Simulation summary

## Ba3LaRu2O9 (space group P63/mmc, no. 194)
r²SCAN results
largest spin moment on one atom: 0.887 μB
lab value: ordered moment 1.4 μB (6-layer polytype, for Ru, 1.6 K, neutron powder diffraction)